First-principles data

According to LDA, 2H delafossite CuGaO₂ has a calculated largest eigenvalue gap in the neighborhood of the Fermi level of 0.986 eV and a calculated ε(lowest unoccupied) − ε(highest occupied) of 0.986 eV. In the lab, CuGaO2 (delafossite) shows an optical gap of 3.6 eV (direct absorption edge). At the LDA level, antiperovskite ClNa₃O shows a lattice parameter along the a axis of 4.386 angstrom. Experiment gives it a = 4.492 Å (295 K, powder X-ray diffraction).